DFT-HSE06 predicts that an Ir dopant on a Cu site in chalcopyrite copper indium sulfide in I-42d, #122 (1/8 substitution) (remark: doubtful: a hybrid seldom loses a moment, so this one has probably kept a false state from its start) has a calculated widest gap near the Fermi level of 0.601 eV, a calculated gap between filled and empty levels of 0.000 eV, a net spin moment of the cell of 0.000 μB and a largest spin moment on one atom of 0.001 μB. Experiment gives undoped CuInS2 (I-42d) a band gap of 1.5 eV (optical absorption and thermoreflectance).
DD-r2SCANH predicts that AsNbO4 in P-1, #2 has a calculated widest gap near the Fermi level of 4.478 eV and a calculated gap between filled and empty levels of 4.478 eV.
GW (G₀W₀@r2SCAN) predicts that sodalite-type Sr4Al6O12S has a calculated widest gap near the Fermi level of 5.667 eV and a calculated gap between filled and empty levels of 5.667 eV.
DFT-HSE06 gives AgIn3As2S2 in P-4m2 a calculated widest gap near the Fermi level of 0.659 eV and a calculated gap between filled and empty levels of 0.659 eV.
HSE12s predicts that a Si dopant on a P site in MgSnP2O8 in C2/m, #12 (1/6 substitution) (remark: doubtful) has a calculated widest gap near the Fermi level of 2.997 eV.
DFT-HSE06 gives Na3Ca3AlSb4 in P6_3mc, #186 a calculated widest gap near the Fermi level of 1.032 eV and a calculated gap between filled and empty levels of 1.032 eV.
DFT-HSE06 gives Bi3O5 in P-1, #2 a calculated widest gap near the Fermi level of 2.329 eV and a calculated gap between filled and empty levels of 2.329 eV.
DFT-HSE06 gives a Rb dopant on a Cs site in Cs2NaFeBr6 in I4/mmm, #139 (1/6 substitution) (remark: not the ground state) a calculated widest gap near the Fermi level of 2.171 eV, a calculated gap between filled and empty levels of 2.171 eV, a net spin moment of the cell of 15 μB and a largest spin moment on one atom of 4.036 μB.